ordered CdS0.875Se0.125 (Cmmm), neutral vacant Cd site (site 4 of 4), 32-atom supercell; PBE0; computed widest gap near the Fermi level: 0.552 eV; computed gap between filled and empty levels: 0.000 eV; net spin moment of the cell: 1.999 μB; largest spin moment on one atom: 0.185 μB
Ba3SrMo4O16 (P1), neutral vacant O site (site 16 of 16), 24-atom supercell; HSE06@PBE; computed widest gap near the Fermi level: 3.326 eV; computed gap between filled and empty levels: 2.482 eV
stibnite-type BiSbSe3; PBE+D3(BJ); computed widest gap near the Fermi level: 0.730 eV; computed gap between filled and empty levels: 0.730 eV
SiC (I-4m2), +0.5% biaxial strain in the (001) plane; DFT (PBE); computed widest gap near the Fermi level: 1.290 eV; computed gap between filled and empty levels: 1.290 eV [measured: unstrained SiC (4H, P63mc): band gap = 3.26 eV (below 5 K)]
ordered Cd0.25Zn0.75O (P3m1), +0.75% biaxial strain in the (0001) plane; HSE06+D3(BJ); computed widest gap near the Fermi level: 1.681 eV; computed gap between filled and empty levels: 1.681 eV [measured: Cd0.25Zn0.75O (alloy, P63mc): band gap = 2.46 eV (film, near-band-edge luminescence)]
tetragonal PbTiO3, Pb-site In, In doping level: 25%; DFT (PBEsol); computed widest gap near the Fermi level: 0.752 eV; computed gap between filled and empty levels: 0.000 eV
alpha-quartz SiO2 (P3221); HSE06@PBE; computed widest gap near the Fermi level: 7.674 eV; computed gap between filled and empty levels: 7.674 eV [measured: band gap = 9.0 eV (quartz, approximate)]
WSSe, neutral vacant Se site (site 3 of 3) in a sheet, 27-atom supercell; HSE06@PBE; computed widest gap near the Fermi level: 1.678 eV; computed gap between filled and empty levels: 1.678 eV